Calculated properties

Mg5Se2Te3 [I-4m2]; PET-OMAD-S (machine-learned potential); lowest zone-center optical phonon frequency (negative if imaginary): 36.50 cm^-1
Al4PAs3 [Pm, No. 6]; LDA; E_f: -0.49 eV/atom
In6NP4As [P3m1, No. 156], at 1 gigapascals; r²SCAN (remark: without LO-TO splitting); top zone-centre optical mode: 508 cm^-1
ScRh2Ni [P4/mmm, No. 123], lattice fixed to that of ScRh2Pt; r²SCAN; mean nearest-neighbour distance: 2.766 Å; average nearest-neighbor distance at the 12-coordinate Ni site: 2.773 Å
YInGaAlP4 [Pm]; GGA-PBEsol (remark: doubtful); static εr: 13.4
Mg2AsN3 [Cmc21, No. 36]; GGA-PBEsol (remark: without LO-TO splitting); top zone-centre optical mode: 823 cm^-1
LiHgBiF6 [P3, No. 143]; GGA-PBEsol; average electron effective mass: 1.80 m_e
Ti4WZn3 [P4/mmm]; PET-OMat-S (machine-learned potential) (remark: without LO-TO splitting); top zone-centre optical mode: 270 cm^-1
Zr2N [P42/mnm]; LDA (remark: doubtful: it includes the strain energy of another functional's geometry); E_f: -1.55 eV/atom
SrAg2GeS4 [I222, No. 23]; r²SCAN; bulk elastic modulus: 48 GPa
Cd2Zn2SSe3 [R3m, No. 160]; LDA+U; average electron effective mass: 0.08 m_e
Y6AlGaC2 [Fm-3m, No. 225]; r²SCAN; E_f: -0.61 eV/atom
Zn7S3Te4 [Imm2, No. 44]; AM05 (remark: doubtful: it includes the strain energy of another functional's geometry); E_f: -0.50 eV/atom
YCuNiP2 [I-4m2, No. 119]; rMS-RPBEl; E_f: -0.80 eV/atom
Ir4As4Se3S [R3, No. 146]; GGA-PBEsol; elastic stiffness c13: 119.9 GPa; elastic stiffness c33: 306.1 GPa; elastic stiffness c44: 125.6 GPa; Hill-averaged Poisson ratio: 0.246; isotropic aggregate VP: 5.455 km/s; transverse elastic wave velocity in the polycrystal: 3.167 km/s
1T-PdS2; r2SCAN+D3(BJ); mean atomic volume: 17.4 A^3/atom; vs expt.: PdS2 (Pbca): volume = 18.99 Å³/atom (diffraction)